Computed values

La3YO (Pm-3m), at 1 GPa
functional: DFT-LDA
remark: without LO-TO splitting
top optical phonon: 321 cm-1

TlInSeCl<sub>6</sub> (I-4, #82), uniaxially strained by -1.6% along [001]
functional: DFT (PBEsol)
mean electronic relative permittivity: 5.168
long-wavelength refractive index (mean over directions): 2.273

WAlO<sub>4</sub> (C2/m, #12), biaxial ε<sub>∥</sub> = +1%, (001) plane
functional: r2SCAN meta-GGA
lowest optical phonon at the zone centre (negative if imaginary): 152.7 cm⁻¹

MgCd<sub>3</sub>Te<sub>4</sub> (Amm2, #38)
functional: DFT (PBEsol)
remark: doubtful
mean electronic relative permittivity: 7.895
long-wavelength refractive index (mean over directions): 2.810

GeSn (P-6m2, #187)
functional: r2SCAN meta-GGA
density: 5.521 g/cm³
mean distance to the nearest neighbour: 2.565 Å
lattice constant a: 4.315 Å
lattice constant c: 7.138 Å
mean distance from the Ge site to its 4 nearest neighbours: 2.608 Å

Zn<sub>6</sub>Se<sub>5</sub>O (Pm, #6), lattice fixed to that of Zn<sub>6</sub>S<sub>5</sub>O
functional: HSE06 hybrid DFT
calculated band gap: 1.24 eV

CaMgVI<sub>6</sub> (P312, #149)
functional: r²SCAN+D3(BJ)+SOC
calculated band gap: 2.32 eV

L12 TiCo3 (Pm-3m)
functional: MS-PBEl
remark: doubtful
energy of formation: -0.29 eV/atom

In3GaTeSeS2 (Pm)
functional: r2SCAN meta-GGA
hole mass (harmonic mean over directions): 0.897 m_e
highest zone-centre vibration of the computed cell: 332.0 cm⁻¹
energy of mixing from In3GaTeS3 and In3GaTeSe3 in the Pm structure: -4.491 meV/atom

HgO (I4/m)
functional: r2SCAN meta-GGA
volume: 19.8 Å³/atom
measured: HgO (Imm2): volume 16.13 Å³/atom (diffraction)

Ga4C2SSe (I-4)
functional: vdW-DF3-opt2
calculated band gap: 1.41 eV

Cd<sub>2</sub>AlBiO<sub>6</sub> (R3, #146)
functional: RS-DDH+SOC
calculated smallest direct gap: 2.607 eV